Simulation summary

- cubic magnesium oxide (MgO) (F-43m): GW (G₀W₀@PBE) calculated minimum vertical band gap 5.562 eV [experimental value: MgO (Fm-3m): band gap = 7.77 eV (reflectance)]
- Fe5Co4Pd (P4/mmm): GGA-PBEsol average DOS within approximately ±0.2 eV of the Fermi level 0.702 states/eV per atom, spin polarization around the Fermi energy -55.92 %, highest spin moment of any atom 2.908 μB
- monoclinic hafnia: PET-OMAD-S (machine-learned potential) volume per atom 11.3 Å^3/atom [experimental value: volume = 11.53 Å³/atom (diffraction)]
- orthorhombic intermetallic Ru3Co5 (Pmm2): MACE-MPA-0 (machine-learned potential) (remark: without LO-TO splitting) highest Γ-point phonon frequency 211 cm^-1
- AlB3N2P2 (Cm): GGA-PBEsol electron band mass 0.46 m_0
- orthorhombic zirconium titanium oxide ZrTi3O8 (C222), uniaxial strain ε = -0.8% along [001]: PET-OMat-S (machine-learned potential) total energy per atom referenced to zero strain 0.327 meV atom⁻¹, uniaxial tensile stress (negative in compression) -1.087 GPa
- VCoSi (Amm2), +3% biaxial strain in the (001) plane: GGA-PBE average DOS within approximately ±0.4 eV of the Fermi level 1.015 states/eV per atom
- hexagonal GeSi (P-6m2): PET-OMAD-S (machine-learned potential) isotropic shear modulus μ (Hill approximation) 46.26 GPa, Young's modulus (Voigt–Reuss–Hill average) 115.2 GPa, elastic constant C11 140.8 GPa, elastic constant C12 49.16 GPa, elastic constant C13 34.12 GPa, elastic constant C33 161.5 GPa
- cinnabar-type mercury telluride, at 2 GPa: DFT-LDA volume per atom 27.1 Å^3/atom [experimental value: HgTe (F-43m) at ambient pressure: volume = 34.01 Å³/atom (diffraction)]
- monoclinic magnesium cadmium zinc oxide Mg3CdZn4O8 (Pm): GGA-PBE E_f -1.83 eV atom⁻¹
- tetragonal strontium manganese vanadium oxide Sr2MnVO6 (P4/mmm), constrained to the Ca2MnVO6 lattice: GGA-PBE magnetic moment per atom 0.27 Bohr magnetons per atom
- In2AlSbAs2 (P3m1): PET-OMAD-S (machine-learned potential) volume per atom 28.3 Å^3/atom
- orthorhombic I2MoP2W (Pmc21), under biaxial strain of -4.5% in the (010) plane: r2SCAN+D3(BJ) average DOS within approximately ±0.4 eV of the Fermi level 0.522 states/eV per atom, total energy per atom referenced to zero strain 55.70 meV atom⁻¹, mean in-plane stress σ_∥ (positive = tensile) -9.073 GPa
- trigonal Al2AsP (P3m1), uniaxial strain ε = -1% along [0001]: PET-MAD-S 1.6 (machine-learned potential) volume per atom 21.6 Å^3/atom
- rhombohedral B4GaN5 (R3m), under biaxial strain of -1% in the (10-10) plane: PET-OMat-S (machine-learned potential) volume per atom 6.9 Å^3/atom
- GaAlB2N4 (Amm2), -1% uniaxial strain along [100]: vdW-DF-cx electron band mass 0.48 m_0
- Mg2SnGeO6 (R3): SevenNet-0 (machine-learned potential) elastic constant C44 60.04 GPa, ν_VRH 0.293, polycrystalline longitudinal sound velocity 6.914 km s⁻¹, isotropic aggregate V_S 3.741 km s⁻¹, θ_D^el 560.6 K
- trigonal indium aluminum antimonide InAl2Sb3 (P3m1): PBEsol+D3 calculated band-gap energy 0.78 eV
- tetragonal barium manganese chromium oxide Ba2MnCrO6 (P4/mmm): MACE-MPA-0 (machine-learned potential) isotropic shear modulus μ (Hill approximation) 68.87 GPa, Young's modulus (Voigt–Reuss–Hill average) 170.5 GPa, elastic constant C11 208.9 GPa, elastic constant C12 83.13 GPa, elastic constant C13 73.62 GPa, elastic constant C33 128.8 GPa
- rock-salt indium nitride (Fm-3m): MACE-MPA-0 (machine-learned potential) (remark: without LO-TO splitting) highest Γ-point phonon frequency 212 cm^-1 [experimental value: InN (F-43m): highest zone-centre phonon = 457 cm⁻¹ (film, Raman scattering)]
- trigonal Al3PSb2 (P3m1): r2SCAN meta-GGA calculated band-gap energy 0.70 eV
- trigonal ReSTe3V (P3m1): r2SCAN+D3(BJ) lattice parameter a 3.489 Å, c 12.95 Å, density 7.930 g/cm^3, mean nearest-neighbour (NN) spacing 2.580 Å, d_min(V–first shell) 2.375 Å, maximum first-shell bond length around vanadium 2.375 Å
- 4H-germanium, under biaxial strain of +2% in the (0001) plane, other dimensions fixed: Tersoff (force field) (remark: without LO-TO splitting) highest Γ-point phonon frequency 319 cm^-1 [experimental value: unstrained Ge (diamond cubic, Fd-3m): highest zone-centre phonon = 300.5 cm⁻¹ (300 K, micro-Raman spectroscopy)]
- cerium tritelluride (CeTe3), 2D sheet: GGA-PBEsol (remark: doubtful) average DOS within approximately ±0.2 eV of the Fermi level 1.510 states/eV per atom, spin polarization around the Fermi energy 80.04 %